DFT results

| compound | space group | functional | volume per atom [Å^3/atom] | lab value |
|---|---|---|---|---|
| tetragonal Sr5P2O2 | P4_2/mbc | DFT (r2SCAN) | 24 | - |
| hexagonal Rb2GeF6 | P6_3mc | DFT (r2SCAN) | 16 | volume = 16.35 Å³/atom (diffraction) |
| rhombohedral BaC2 | R-3m | DFT (r2SCAN) | 19 | - |
| Ga2VO4 | Imma | r²SCAN+U | 10 | - |
| monoclinic Fe23O33 | C2/m | r²SCAN+U | 12 | - |
| hexagonal LaRh2 | P6/mmm | DFT (r2SCAN) | 22 | LaRh2 (Fd-3m): volume = 18.49 Å³/atom (diffraction) |
| AuCrF3 | P-1 | r²SCAN+U | 13 | - |
| hexagonal V2P | P-62m | DFT (r2SCAN) | 12 | - |
| monoclinic Mn2SiO5 | C2/c | r²SCAN+U | 11 | - |
| CrFeGe | Pnma | DFT (r2SCAN) | 14 | - |
| orthorhombic MnTh2N3 | Immm | DFT (PBEsol) | 14 | - |
| tetragonal TiCrMnC | P4/nmm | DFT (PBEsol) | 11 | - |
| LaCCl | C2/m | r²SCAN+rVV10 | 23 | - |
| monoclinic MgTa2N4 | P2/c | DFT (r2SCAN) | 12 | - |
| monoclinic CoScZrO5 | P2_1/c | r²SCAN+U | 11 | - |
| Fe2Ga2Te5 | Pmmn | r²SCAN+rVV10 | 29 | - |
| tetragonal PdSnGe | P4/nmm | DFT (r2SCAN) | 20 | - |
| double perovskite Ba2CaIrO6 | - | hybrid DFT (HSE06) | 15 | volume = 14.63 Å³/atom (298 K, diffraction) |
| monoclinic Sr2SmMgN3 | P2_1 | DFT (r2SCAN) | 18 | - |
| orthorhombic Tl2YOsO7 | Cmmm | DFT (r2SCAN) | 13 | - |
| orthorhombic GeRuO3 | Cmc2_1 | DFT (r2SCAN) | 10 | - |
| orthorhombic YRh | Cmcm | DFT (r2SCAN) | 21 | YRh (Pm-3m): volume = 19.77 Å³/atom (diffraction) |
| orthorhombic PdB | Pnma | DFT (r2SCAN) | 11 | - |
| hexagonal Ti3AuSb5 | P6_3/mcm | r²SCAN+rVV10 | 21 | - |